Computed values

According to PET-OMAD-S (machine-learned potential), zinc-blende GaBi (at 2 GPa) has a cell volume per atom of 30 Å³ per atom. According to DFT (PBE), rock-salt SnSe (space group Fm-3m) has a cell volume per atom of 28 Å³ per atom. In experiments on it, the volume is 27.27 Å³/atom (diffraction).